| compound | symmetry | case | theory | volume [Å³/atom] | expt. |
|---|---|---|---|---|---|
| CuPtCo | P3m1, #156 | biaxially strained by +1.6% in the (0001) plane | MACE-MPA-0 (machine-learned potential) | 13.5 | - |
| W$_5$Ge$_3$Si$_7$ | Fmm2, #42 | - | PET-MAD-S 1.6 (machine-learned potential) | 13.8 | - |
| B2 RuAl | Pm-3m | - | PBE | 13.6 | volume 13.39 Å³/atom (diffraction) |
| cubic perovskite sodium metatantalate | - | - | PBE | 12.5 | volume 12.15 Å³/atom (diffraction) |
| SnTiSr$_2$O$_6$ | Fm$\bar{3}$m, #225 | -2.4% [110] uniaxial strain | rigid-ion Morse (force field) | 12.6 | - |
| ScBi2AlO6 | R3, no. 146 | - | vdW-DF-C09 | 13.2 | - |
| Pb$_2$SiN$_4$ | I$\bar{4}$2d, #122 | - | PBEsol | 13.9 | - |
| RuTiLa$_2$O$_6$ | P4/mmm, #123 | - | MACE-MPA-0 (machine-learned potential) | 12.6 | - |
| RuPt2NiGe4 | Pm | -3% uniaxial strain along [010] | PET-OMat-S (machine-learned potential) | 15.6 | - |
| LuFe2O4 | R-3m | no spin | PBEsol | 10.9 | LuFe2O4 (R-3m): volume 12.34 Å³/atom (diffraction) |
| barium ferroniobate (Ba$_2$FeNbO$_6$) | P4/mmm, #123 | FM state | PBE | 13.7 | - |
| SnHf$_3$O$_8$ | Amm2, #38 | -1.5% [001] uniaxial strain | PBE | 11.3 | - |
| CdBeSSe | R3m | - | PBEsol | 20.6 | - |
| WMo3Te8 | P-6m2 | +2% uniaxial strain along [1-100] | rVV10 | 26.9 | - |
| CdBa$_2$TeS$_6$ | I4/m, #87 | 1.5 GPa | MACE-MPA-0 (machine-learned potential) | 26.4 | - |
| GaInCdO$_4$ | R3m, #160 | - | PBEsol | 12.7 | - |